Calculated properties

Compound  Space group  System  Method  Unit cell dimension a [Å]  Cell length b [Å]  c-axis lattice parameter [Å]  Density [g cm⁻³]  Mean nearest-neighbor separation [Å]  min. Cu–1NN distance [Å]  expt.
Cu2 Sn1 Te3  Imm2  +1% (010) biaxial strain  r²SCAN  4.406  12.89  6.142  5.983  2.620  2.584  Cu2 Sn1 Te3 (Imm2): a = 4.274, b = 12.833 Å (powder XRD, on the paper's own axes); unstrained Cu2 Sn1 Te3 (cubic, F-43m): density = 6.29 g/cm³ (X-ray density, X-ray diffraction)